DFT results

niobium (#70), under biaxial strain of +1.5% in the (010) plane / DFT (PBEsol) / mean atomic volume: 18 Å³/atom; vs measured: unstrained Nb (Im-3m): volume = 18.56 Å³/atom (diffraction)